Compound & Space group & System & Theory & Result & expt. \\
\hline
Zr$_{5}$Al$_{2}$C$_{3}$ (zirconium aluminum carbide) & R-3m & - & PET-OMat-S (machine-learned potential) & formation energy -0.8 eV/atom & - \\
C$_{18}$H$_{8}$N$_{4}$O$_{2}$ & P2$_{1}$/c & under 2 GPa pressure & rVV10 & atomic volume 9 Å³/atom & C18H8N4O2 (P21/c) at ambient pressure: volume 10.16 Å³/atom (296 K, diffraction) \\